{"compound": "L21 DyAg2In", "method": "PET-OMat-S (machine-learned potential)", "V/N [Å³ per atom]": 21.3, "observed": "volume 20.62 Å³/atom (diffraction)"}
{"compound": "YHOSe(010) surface", "space_group": "P2_1/m, No. 11", "system": "5.9 Å thick", "method": "r²SCAN+D3(BJ)", "calculated band gap [eV]": 2.72}
{"compound": "HfTaS2Se2", "space_group": "Cm, No. 8", "system": "selenium-site arsenic (AsSe) (next to 3 Ta), 1/12 substitution", "method": "HSE06+D3(BJ)", "density of states within about 0.4 eV of the Fermi energy [states/eV per atom]": 0.175}
{"compound": "Sr3Cu2Sn4(110) surface", "space_group": "C2/m, No. 12", "system": "8.5 Å thick", "method": "r2SCAN meta-GGA", "workfunction [eV]": 3.58}
{"compound": "ZnTiSiO5", "space_group": "Cc, No. 9", "system": "silicon-site bismuth (BiSi), 1/4 substitution", "method": "TASK", "cell spin magnetic moment [μB]": 1, "maximum atom-resolved spin moment [μB]": 0.209}
{"compound": "cesium hexafluoroiodate(V)", "space_group": "R-3, No. 148", "system": "(11-20) surface, 8.1 Å thick", "method": "DFT (PBEsol)", "ionisation energy [eV]": 7.63}
{"compound": "Lu3Sc3Al2N", "space_group": "Fmm2, No. 42", "method": "r2SCAN meta-GGA", "crystallographic density Dx [g/cm^3]": 6.473, "average nearest-neighbor distance ⟨dNN⟩ [Å]": 2.438, "unit-cell edge length a [Å]": 8.974, "b-axis lattice constant [Å]": 9.164, "c [Å]": 9.080, "mean shortest distance from Sc to any other atom [Å]": 2.174}
{"compound": "Fr2ScInCl6(110) surface", "space_group": "Fm-3m, No. 225", "system": "7.7 Å thick", "method": "DFT (PBEsol)", "ionisation energy [eV]": 6.21}